r²SCAN run on trigonal chromium vanadium selenide (Cr2V3Se6) (space group #162) (remark: the magnetic order is undecided) finished: maximum atomic magnetic moment μ_max = 2.95 μB, volume magnetization μ_0M = 0.00 T
r2SCAN+rVV10 run on orthorhombic potassium telluride (K2Te3) (space group #36) finished: G = 11 GPa, tensile modulus = 27 GPa
HSE06 run on tetragonal radium lanthanum bismuth oxide (Ra2LaBiO6) (space group #87) finished: magnetization M = 0.0 μB/atom
a learned potential, on a structure that the potential relaxed and DFT didn't run on orthorhombic cesium copper cadmium selenide (CsCuCd2Se3) (space group #40) finished: equilibrium volume V_0 from ML force field relaxation only (no DFT relaxation) = 27.69 Å^3/atom, MLFF formation energy E_form of the MLFF-optimised structure without DFT re-optimisation = -0.782 eV atom⁻¹, MLP-predicted formation energy with respect to competing phases for a structure relaxed by the MLP only, without DFT = 49 meV atom⁻¹
r2SCAN+rVV10 run on CsNa2Sb (space group P-3m1) finished: theoretical density = 3.43 g/cm³, ΔE vs. competing phases = 6 meV atom⁻¹, cohesive energy = 2.02 eV atom⁻¹
r²SCAN run on NaSbTe2 (space group R-3m) finished: theoretical density = 5.24 g/cm³, ΔE vs. competing phases = -27 meV atom⁻¹, cohesive energy = 2.58 eV atom⁻¹ [lab value: NaSbTe2 (cubic, Fm-3m): density 5.24 g/cm³ (calculated from lattice parameters; quenched, metastable)]
PBE run on M-YbTaO4 finished: volume = 12 Å^3/atom [lab value: volume 11.89 Å³/atom (diffraction)]
r2SCAN+rVV10 run on K3GaO3 (space group C2/m) finished: theoretical density = 3.21 g/cm³, ΔE vs. competing phases = -34 meV atom⁻¹, cohesive energy = 3.87 eV atom⁻¹
r²SCAN run on rhombohedral promethium lutetium oxide (PmLuO3) (space group #161) (remark: 4f levels left out) finished: calculated band gap = 4.6 eV
HSE06 run on triclinic lithium lutetium niobium oxide (LiLu2NbO6) (space group #2) finished: calculated band gap = 5.5 eV
the Hubbard-I limit (on PBEsol, with multiplets scaled to measurement) run on tetragonal Eu2MoO4S2 (space group #121) finished: Δ_CT (occupied bands → 4f states) = 0.80 eV, lanthanide valence in the Hubbard-I approximation = 3
PBE run on hexagonal Hf-V compound HfV2 (space group #194) finished: magnetization M = 0.0 μB/atom
r²SCAN run on monoclinic lithium aluminum chromium oxide (Li3Al2CrO6) (space group #12) finished: magnetization M = 0.0 μB/atom
r²SCAN run on cubic V-Re-Ru compound V2ReRu (space group #225) finished: maximum atomic magnetic moment μ_max = 0.44 μB, volume magnetization μ_0M = 0.14 T, magnitude of the spin polarisation of the Fermi-level density of states = 56 %, FM stabilisation energy against the most favourable competing order = 5 meV per magnetic atom
r2SCAN+rVV10 run on tetragonal thallium cadmium tin selenide (Tl2CdSnSe4) (space group #121) finished: magnetization M = 0.0 μB/atom
r²SCAN run on trigonal lithium scandium beryllium silicide (LiScBe2Si2) (space group #164) finished: ΔH_f = -0.4 eV atom⁻¹
r²SCAN run on tetragonal Ca-Au-Zn compound CaAu4Zn2 (space group #139) finished: G = 21 GPa, tensile modulus = 60 GPa
r2SCAN+D4 run on Ac3BiTe6 (space group R-3c) finished: calculated band gap = 1.1 eV
HSEsol run on orthorhombic HfBr2Cl (space group #38) finished: volume = 32 Å^3/atom
r²SCAN run on triclinic Al2Si2O7 (space group #2) finished: theoretical density = 3.22 g/cm³, ΔE vs. competing phases = 35 meV atom⁻¹, cohesive energy = 6.43 eV atom⁻¹ [lab value: Al2Si2O7 (metakaolinite): density 2.6 g/cm³ (298 K)]
HSE06 run on BiScS2I2 (space group P21/m) finished: calculated smallest direct gap = 2.87 eV
LDA run on cubic Laves phase YCo2 (space group #227), compare: mixture finished: V_LDA = 13.81 Å^3/atom, LDA formation energy = -0.247 eV atom⁻¹, LDA max. site moment = 0.00 μB [lab value: volume 15.65 Å³/atom (diffraction)]
r2SCAN+rVV10 run on hexagonal calcium europium hydride (CaEu2H6) (space group #174) finished: ΔH_f = -0.7 eV atom⁻¹
PBE run on monoclinic Y-Ru-Ir-Ga compound Y2RuIrGa2 (space group #11) finished: theoretical density = 8.78 g/cm³, cohesive energy = 5.32 eV atom⁻¹, DOS at E_F = 0.73 per eV per atom